Simulation summary

According to mBEEF, CrF6 (R-3) (at 4 GPa) has a calculated band-gap energy of 1.9 eV. According to r2SCAN, LaYFe2CSi2 (#8) (+1.2% uniaxial deformation along [010]) has a distance from carbon to the furthest atom in its first coordination sphere of 1.783 angstrom and an average lateral strain of -0.440 %. At the LDA level, Li4CdN2 (#12) (remark: doubtful) shows an electron band mass of 0.62 mₑ. According to PET-OMAD-S (machine-learned potential), stannite-type Cu2HgSnSe4 ((001) biaxial strain, ε = +2.4%) has a strain energy Es of 4.318 meV per atom and an avg. in-plane stress (+ = tension) of 1.213 GPa. According to LAK, TiBi2FeO6 (R-3) (remark: doubtful: it includes the strain energy of another functional's geometry) has an E_f of -2.0 eV/atom. At the LDA level, ScInAlN3 (#156) shows a harmonic mean of the directional hole effective masses of 0.522 mₑ. According to PET-OMat-S (machine-learned potential), Na9NTe3 (#221) has a volume of 26 Å³/atom. At the HSE06 level, wolframite-type MgWO4 (#13) (-0.5% uniaxial deformation along [010]) shows an electron band mass of 2.30 mₑ. Measurements on AgC5N6H3 (P21/c) find a volume of 10.72 Å³/atom (273 K, diffraction). According to MS0, AgC5N6H3 (#14) has a volume of 11 Å³/atom. At the PET-MAD-S 1.6 (machine-learned potential) level, ordered LuSc3Sb0.5As3.5 (#44) (+2% uniaxial deformation along [010]) shows a volume of 22 Å³/atom. According to r2SCAN+rVV10, FePd2PtNi4 (#47) (at the lattice parameters of FeCo2PtNi4) has a mean density of states in a window of roughly ±0.2 eV centred on EF of 0.875 states/eV per atom, a DOS spin polarization near EF of -63.34 % and a largest atomic spin magnetic moment of 3.186 μ_B. At the rVV10 level, C16H11ISe (P1) (remark: doubtful) shows a harmonic mean of the directional hole effective masses of 2.746 mₑ. According to rSCAN, Ag3AsO4 (#218) ((001) biaxial strain, ε = -3%) has a mean density of states in a window of roughly ±0.4 eV centred on EF of 0.243 states/eV per atom. At the LDA level, CuIn3Sb2Te2 (P-4m2) (remark: doubtful: it includes the strain energy of another functional's geometry) shows an E_f of -0.1 eV/atom. According to r2SCAN, Sn3Ge2Si7 (P3m1) (-2% biaxial strain in the (11-20) plane) (remark: doubtful: the gap is so narrow that the bands may be crossed or inverted) has a calculated minimum direct band gap of 0.216 eV. At the rev-vdW-DF2 level, cubic CuZrF6 shows a magnetization M of 0.1 Bohr magnetons per atom.